Formula, Space group, System, experiment, Theory, Remark, Result
orthorhombic Rb2CrO4 (rubidium chromium oxide), "Pnma, #62", "(102) face, without spin polarization", -, r²SCAN, -, surface energy 0.28 J/m2
MgHfIr2, Fm-3m, -, -, r²SCAN, -, formation energy -0.93 eV atom⁻¹
wurtz-stannite Cu2MgSiSe4, -, (110) face, -, r2SCAN+rVV10, -, surface energy 0.42 J/m2
orthorhombic Ba3ZnGe2 (barium zinc germanide), "Pnma, #62", -, -, r²SCAN, -, magnetic moment per atom 0.00 μB per atom
MoSi2-type Ti2Zn, -, -, -, r2SCAN+rVV10, -, crystal density 5.60 g/cm^3; energy relative to the most stable decomposition products -5 meV per atom; crystal binding energy relative to isolated atoms 4.02 eV atom⁻¹; electronic density of states at the Fermi level N(EF) 0.89 per eV per atom
Ba5Ta4O15, P-3m1, -, "volume = 14.29 Å³/atom (298 K, diffraction)", r2SCAN+rVV10, -, volume 14.2 Å³/atom
monoclinic Ca2NiIrO6 (calcium nickel iridium oxide), "P21/c, #14", -, -, r²SCAN, -, volume 11.2 Å³/atom
tetragonal Ta2ReB2 (tantalum rhenium boride), "P4/mbm, #127", -, -, r²SCAN, -, formation energy -0.77 eV atom⁻¹
monoclinic Rb2Zn3O4 (rubidium zinc oxide), "C2/c, #15", "neutral O-site vacancy, O-rich limit", -, r²SCAN, -, ΔEf 4.21 eV
YZr2In, Cmcm, -, -, r²SCAN, -, average formation energy E_f for a vacancy set 2.12 eV
monoclinic KCdBr3 (potassium cadmium bromide), "C2/c, #15", (10-1) face, -, r2SCAN+rVV10, -, CO adsorption energy with the functional used in this calculation -0.249 eV
Pd13Ga5, C2/m, -, -, r²SCAN, -, volume 14.7 Å³/atom
tetragonal intermetallic CoAl5, "I4/mcm, #140", -, -, r²SCAN, -, crystal density 3.51 g/cm^3; energy relative to the most stable decomposition products 30 meV per atom; crystal binding energy relative to isolated atoms 4.01 eV atom⁻¹; electronic density of states at the Fermi level N(EF) 0.25 per eV per atom
NaBa4B3N6, Im-3m, -, "density = 4.61 g/cm³ (cubic, calculated from X-ray cell)", r²SCAN, -, crystal density 4.62 g/cm^3; energy relative to the most stable decomposition products -39 meV per atom; crystal binding energy relative to isolated atoms 5.22 eV atom⁻¹
monoclinic CuHg2InSe4 (copper mercury indium selenide), "Cm, #8", -, -, HSE, -, calculated smallest valence-to-conduction band separation at the same k-point 0.21 eV; calculated band-gap energy (incl. SOC) 0.16 eV
orthorhombic La2CoO4, Cmce, (100) surface, -, r²SCAN, may be polar, surface energy 1.70 J/m2